Computed values

formula	space group	case	experimental value	method	remark	result
TaVO5	P2/m	-	-	HSE06 hybrid DFT	-	calculated smallest direct gap 2.198 eV
Ba2TiSnO6	Amm2	-	-	DFT (PBEsol)	doubtful	hole mass (harmonic mean over directions) 1.116 m_e
tetragonal BaTiO3	-	biaxially strained by +1.5% in the (100) plane, cell otherwise fixed	unstrained BaTiO3 (tetragonal, P4mm): band gap = 3.3 eV	GW (G0W0 from PBE)	-	calculated band gap 3.3 eV
MoCoSi	F-43m	-	-	DFT-LDA	-	volume 13 Å³ per atom
Ga4Te2SeS	P3m1	P3m1 order with 12% unlike pairs	-	HSEsol	-	calculated band gap 0.9 eV
cubic SrRuO3	Pm-3m	-	SrRuO3 (Pnma): ordered moment = 1.4 μB (for Ru, neutron powder diffraction)	AM05	not the ground state; doubtful	density of states within about 0.2 eV of the Fermi level 0.557 states/eV per atom; spin polarisation near the Fermi level 7.99 %; largest spin moment on one atom 0.946 μB
TiS2	P-3m1	ε_biax = +3% in the (0001) plane	-	DFT (PBEsol)	doubtful	density of states within about 0.2 eV of the Fermi level 0.156 states/eV per atom
Ti4In2CO	P-3m1	-	-	DFT (PBEsol)	-	lattice constant a 3.091 Å; lattice constant c 13.86 Å; density 6.500 g/cm³; mean distance to the nearest neighbour 2.310 Å; shortest distance from O to its first shell of neighbours 2.100 Å; longest distance from O to its first shell of neighbours 2.100 Å
CoGe2	Cmce	-	-	r2SCAN meta-GGA	-	density of states within about 0.4 eV of the Fermi level 0.372 states/eV per atom
Co2CuAl	P4/mmm	-	-	DFT (PBE)	-	density of states within about 0.2 eV of the Fermi level 1.250 states/eV per atom; spin polarisation near the Fermi level -72.87 %; shear modulus (Hill average) 76.94 GPa; Young's modulus (Hill average) 201.0 GPa; largest spin moment on one atom 0.663 μB; Drude plasma energy (mean over directions) 4.263 eV
Hf3MoTi2N6	C2/m	-	-	r2SCAN meta-GGA	-	volume 11 Å³ per atom
KScAg4O4	I-4m2	at 20 GPa	-	r2SCAN meta-GGA	-	mean electron mass 0.36 electron masses